We ran DFT (PBEsol) on InGa$_{5}$As$_{3}$Sb$_{3}$ (Cm) and found that its modulus of rigidity (Hill average) is 32.01 GPa, its Young's modulus (Voigt–Reuss–Hill average) is 80.80 GPa, its VRH Poisson's ratio is 0.262 and its empirical Vickers hardness estimate is 4.834 GPa.
When SrLaTeSe (R3m) is calculated with PET-OMat-S (machine-learned potential), the modulus of rigidity (Hill average) is 25.78 GPa, the Young's modulus (Voigt–Reuss–Hill average) is 65.33 GPa, the C11 is 79.95 GPa, the C12 is 23.67 GPa, the C13 is 36.37 GPa and the C33 is 68.06 GPa.
When NaLiB2C2 (Pmm2) is calculated with r2SCAN meta-GGA, the modulus of rigidity (Hill average) is 111.5 GPa, the Young's modulus (Voigt–Reuss–Hill average) is 267.9 GPa, the mixing enthalpy with respect to P$\bar{6}$m2 NaBC and P$\bar{6}$m2 LiBC is 36.25 meV/atom, the VRH Poisson's ratio is 0.202, the polycrystalline longitudinal sound velocity is 11.14 km/s and the transverse elastic wave velocity in the polycrystal is 6.809 km/s.
We ran PET-OMat-S (machine-learned potential) on GeSi3C (R-3m) and found that its modulus of rigidity (Hill average) is 60.12 GPa, its Young's modulus (Voigt–Reuss–Hill average) is 146.8 GPa, its C11 is 156.6 GPa, its C12 is 32.94 GPa, its C13 is 49.58 GPa and its C33 is 227.8 GPa.
We ran DFT (PBEsol) on K$_{5}$RbBr$_{6}$ (Cm) and found that its modulus of rigidity (Hill average) is 7.28 GPa, its Young's modulus (Voigt–Reuss–Hill average) is 18.76 GPa, its highest Γ-point phonon frequency of the simulation cell is 144.4 cm⁻¹, its mixing enthalpy with respect to R3m RbBr and R3m KBr is 0.591 meV/atom, its VRH Poisson's ratio is 0.289 and its polycrystalline longitudinal sound velocity is 2.899 km/s.
We ran SevenNet-0 (machine-learned potential) on TiAu8 (I4/mmm) and found that its modulus of rigidity (Hill average) is 10.64 GPa, its Young's modulus (Voigt–Reuss–Hill average) is 31.13 GPa, its C11 is 150.6 GPa, its C12 is 136.3 GPa, its C13 is 134.8 GPa and its C33 is 155.7 GPa.
When Sr$_{4}$Pt$_{2}$Cd$_{6}$Al$_{5}$Ga$_{3}$ (Fmm2) is calculated with PET-MAD-S 1.6 (machine-learned potential), the modulus of rigidity (Hill average) is 21.29 GPa, the Young's modulus (Voigt–Reuss–Hill average) is 56.65 GPa, the highest Γ-point phonon frequency of the simulation cell is 307.4 cm⁻¹, the mixing enthalpy with respect to P$\bar{4}$m2 Sr$_{2}$PtCd$_{3}$Ga$_{4}$ and P$\bar{4}$m2 Sr$_{2}$PtCd$_{3}$Al$_{4}$ is -3.944 meV/atom, the VRH Poisson's ratio is 0.330 and the polycrystalline longitudinal sound velocity is 3.619 km/s.
We ran PET-MAD-S 1.6+D3(BJ) (machine-learned potential) on Cd2Zn3SeSTe3 (Cm) and found that its modulus of rigidity (Hill average) is 19.69 GPa, its Young's modulus (Voigt–Reuss–Hill average) is 52.24 GPa, its highest Γ-point phonon frequency of the simulation cell is 303.3 cm⁻¹, its mixing enthalpy with respect to R3m Cd$_{2}$Zn$_{3}$S$_{2}$Te$_{3}$ and R3m Cd$_{2}$Zn$_{3}$Se$_{2}$Te$_{3}$ is -0.356 meV/atom, its VRH Poisson's ratio is 0.326 and its polycrystalline longitudinal sound velocity is 3.711 km/s.
We ran PBEsol0 on Mg$_{2}$SiO$_{4}$ (P$\bar{3}$m1) and found that its modulus of rigidity (Hill average) is 75.22 GPa, its Young's modulus (Voigt–Reuss–Hill average) is 189.0 GPa, its C11 is 191.4 GPa, its C12 is 84.58 GPa, its C13 is 69.44 GPa and its C33 is 370.8 GPa. Experimentally, Mg2SiO4 (Pnma) has a Young's modulus of 198 GPa (296 K, from the bulk modulus and Poisson's ratio measured by Chung). Experimentally, Mg2SiO4 (α (olivine), Pnma) has a shear modulus of 81 GPa (300 K).
We ran MACE-MPA-0 (machine-learned potential) on ZrNbW$_{2}$N$_{4}$ (P$\bar{6}$m2) (remark: doubtful: it relaxed to a cell whose proportions differ from the given one's by over 8%) and found that its modulus of rigidity (Hill average) is 76.98 GPa, its Young's modulus (Voigt–Reuss–Hill average) is 208.8 GPa, its C11 is 328.4 GPa, its C12 is 205.8 GPa, its C13 is 201.3 GPa and its C33 is 304.4 GPa.
We ran PET-MAD-S 1.6 (machine-learned potential) on NH$_{4}$At (P$\bar{4}$3m) and found that its modulus of rigidity (Hill average) is 4.30 GPa, its Young's modulus (Voigt–Reuss–Hill average) is 11.53 GPa, its C11 is 17.10 GPa, its C12 is 9.72 GPa, its C44 is 4.75 GPa and its VRH Poisson's ratio is 0.342.
We ran MACE-MPA-0 (machine-learned potential) on YbAgGe (P$\bar{6}$2m) and found that its modulus of rigidity (Hill average) is 31.30 GPa, its Young's modulus (Voigt–Reuss–Hill average) is 80.20 GPa, its C11 is 100.2 GPa, its C12 is 35.40 GPa, its C13 is 49.79 GPa and its C33 is 80.04 GPa. As measured, it has a C11 of 61.8 GPa (hexagonal, single crystal, 4.2 K, zero field, ultrasonic phase comparison) and a C33 of 39.7 GPa (hexagonal, single crystal, 4.2 K, zero field, ultrasonic phase comparison).
We ran PET-OMat-S (machine-learned potential) on V3WO8 (Immm) and found that its modulus of rigidity (Hill average) is 85.14 GPa, its Young's modulus (Voigt–Reuss–Hill average) is 223.4 GPa, its highest Γ-point phonon frequency of the simulation cell is 809.2 cm⁻¹, its VRH Poisson's ratio is 0.312, its polycrystalline longitudinal sound velocity is 7.310 km/s and its transverse elastic wave velocity in the polycrystal is 3.822 km/s.
We ran LDA+SOC on RaSr$_{3}$S$_{4}$ (Cmmm) and found that its modulus of rigidity (Hill average) is 32.06 GPa, its Young's modulus (Voigt–Reuss–Hill average) is 80.43 GPa and its VRH Poisson's ratio is 0.255.
We ran DFT (PBEsol) on InGa$_{3}$BP$_{5}$ (R3m) and found that its modulus of rigidity (Hill average) is 48.50 GPa, its Young's modulus (Voigt–Reuss–Hill average) is 122.7 GPa, its C11 is 147.9 GPa, its C12 is 54.78 GPa, its C13 is 45.59 GPa and its C33 is 199.5 GPa.
When KMgSbBr4Cl2 (C2) is calculated with PET-OMat-S (machine-learned potential), the modulus of rigidity (Hill average) is 5.33 GPa, the Young's modulus (Voigt–Reuss–Hill average) is 14.12 GPa, the highest Γ-point phonon frequency of the simulation cell is 269.5 cm⁻¹, the mixing enthalpy with respect to P312 KMgSbCl$_{6}$ and P312 KMgSbBr$_{6}$ is 0.250 meV/atom, the VRH Poisson's ratio is 0.324 and the polycrystalline longitudinal sound velocity is 2.577 km/s.